Simulation summary

- rhombohedral As7BGa6 (space group R3m, #160): DFT (PBEsol) formation energy -0.18 eV/atom
- rhombohedral Ag3Ca4Rh (space group R-3m, #166): DFT (PBEsol) single-crystal elastic constant C33 86.20 GPa, single-crystal elastic constant C44 20.11 GPa, polycrystalline Poisson's ratio ν (Hill average) 0.305, aggregate compressional wave velocity VP 3.833 km/s, transverse wave speed cT in a polycrystalline solid 2.030 km/s, θD from elastic constants 238.4 K
- tetragonal GaMnRh2 (space group I4/mmm, #139): TPSS total magnetic moment per atom 1.04 μB/atom
- litharge (OPb): ωB97X calculated band gap 5.83 eV [measured: band gap 1.9 eV (tetragonal alpha-OPb, optical measurement)]
- orthorhombic Rh2Ta (space group Cmmm, #65), biaxially strained by +1.5% in the (100) plane: DFT (r2SCAN) first-shell Rh bond distance (max.) 2.925 Å, out-of-plane strain normal to (100) -1.633 %
- tetragonal Ta6W (space group I4/mmm, #139): DFT (PBEsol) DOS near EF (about ±0.2 eV) 1.152 states/eV per atom
- K2MgCoH6 (space group P-3m1), at 5 GPa: DFT (PBEsol) DOS near EF (about ±0.2 eV) 0.277 states/eV per atom
- rhombohedral Mg4STe3 (space group R3m, #160): MACE-MPA-0 (machine-learned potential) single-crystal elastic constant C44 11.26 GPa, polycrystalline Poisson's ratio ν (Hill average) 0.350, aggregate compressional wave velocity VP 4.260 km/s, transverse wave speed cT in a polycrystalline solid 2.045 km/s, θD from elastic constants 216.9 K
- LaCoH6 (space group R-3m): BLYP average volume per atom 8.9 Å^3/atom
- monoclinic BiNa2S2ScSe2 (space group P2/m, #10), biaxially strained by +1% in the (001) plane: DFT (r2SCAN) hole eff. mass (directional harmonic avg.) 0.440 m₀, median optical transition energy E_med 4.543 eV, strain energy 1.618 meV per atom, average in-plane stress (σxx + σyy)/2 (tensile > 0) 1.086 GPa
- Cd2HfZrN4 (space group P2/m): TASK calculated band gap 2.53 eV
- tetragonal InP2Zn2 (space group I4/mmm, #139): hybrid DFT (HSE06) DOS near EF (about ±0.2 eV) 0.350 states/eV per atom
- monoclinic Cu4NiSn (space group C2, #5): hybrid DFT (HSE06) (remark: without LO-TO splitting) ω_max(Γ) 236 cm^-1
- NbMoRu2Co2 (space group Cm), -1.5% biaxial strain in the (001) plane: OFR2 DOS near EF (about ±0.4 eV) 1.052 states/eV per atom
- tetragonal AsCu2PZr8 (space group P4/m, #83), under 20 GPa pressure: DFT (LDA) calculated band gap 0.00 eV
- rhombohedral F6SrV (space group R-3m, #166): hybrid DFT (HSE06) average volume per atom 13.0 Å^3/atom